DFT results

At the EAM (force field) level, CoCu3 in Fm-3m shows a cell volume per atom of 12 A^3/atom.
At the GGA-PBEsol level, iron in Fm-3m (remark: doubtful) shows a cell volume per atom of 10 A^3/atom. In the lab, Fe (Im-3m) shows a volume of 11.70 Å³/atom (8 K, diffraction).
According to MACE-MPA-0+D3(BJ) (machine-learned potential), KScSTe in R3m (uniaxially strained by -1.5% along [11-20]) has a cell volume per atom of 26 A^3/atom.
At the MACE-MPA-0 (machine-learned potential) level, Zr2Mo2InTe8 in Imm2 shows a cell volume per atom of 29 A^3/atom.
At the GGA-PBEsol level, NbIrSi in Pnma shows a cell volume per atom of 15 A^3/atom. When it is measured, the volume is 14.76 Å³/atom (diffraction).
According to GGA-PBEsol, TaVS5 in Pm (at 2.5 GPa) has a cell volume per atom of 19 A^3/atom.
At the GGA-PBEsol level, NaHgP in P4/nmm shows a cell volume per atom of 22 A^3/atom.
At the GGA-PBEsol level, VNbO4 in I-4m2 (+1% (100) biaxial strain) shows a cell volume per atom of 12 A^3/atom.
According to GGA-PBE, CuAu-I-type GaAs0.5Sb0.5 has a cell volume per atom of 27 A^3/atom.
According to r²SCAN, Na4SnO3 in Cc has a cell volume per atom of 16 A^3/atom.
At the GGA-PBEsol level, NaYbS2 in R-3m shows a cell volume per atom of 21 A^3/atom. As measured, it has a volume of 22.07 Å³/atom (diffraction).
At the GGA-PBE level, sodium tantalate in R-3 shows a cell volume per atom of 13 A^3/atom. Experiment gives NaTaO3 (Pnma) a volume of 12.54 Å³/atom (diffraction).
At the WC level, NaZn2 in Fd-3m (at 2.5 GPa) shows a cell volume per atom of 17 A^3/atom.
At the LAK level, B20 PtAl shows a cell volume per atom of 15 A^3/atom.
According to optB88-vdW, Sn6S5Se in Amm2 (at 2 GPa) has a cell volume per atom of 25 A^3/atom.
According to GGA-PBEsol, CaPdO2 in P4/mmm has a cell volume per atom of 13 A^3/atom.
According to GGA-PBE, Mn2YNbO6 in Cc has a cell volume per atom of 14 A^3/atom.
At the GGA-PBE level, cubic potassium hexabromorhenate (remark: not the ground state) shows a cell volume per atom of 34 A^3/atom. Measurements on K2ReBr6 (Fm-3m) find a volume of 31.65 Å³/atom (diffraction).
According to GGA-PBEsol, ordered HgS0.5Te0.5 in P3m1 (+1% (0001) biaxial strain) has a cell volume per atom of 30 A^3/atom.
According to rev-vdW-DF2, AlB3P4 in Pmm2 has a cell volume per atom of 17 A^3/atom.
According to PET-OMat-S+D3(BJ) (machine-learned potential), LaLuTa2O8 in C2 (+1% (001) biaxial strain) has a cell volume per atom of 13 A^3/atom.
At the GGA-PBEsol level, Cd4SSe2Te in C2/m shows a cell volume per atom of 23 A^3/atom.
At the revPBE level, LaZn in Pm-3m shows a cell volume per atom of 27 A^3/atom. Experimentally, it has a volume of 26.37 Å³/atom (diffraction).
At the MEAM (force field) level, Mn in Fm-3m (started as Fmmm) shows a cell volume per atom of 13 A^3/atom. As measured, Mn (I-43m) has a volume of 12.20 Å³/atom (diffraction).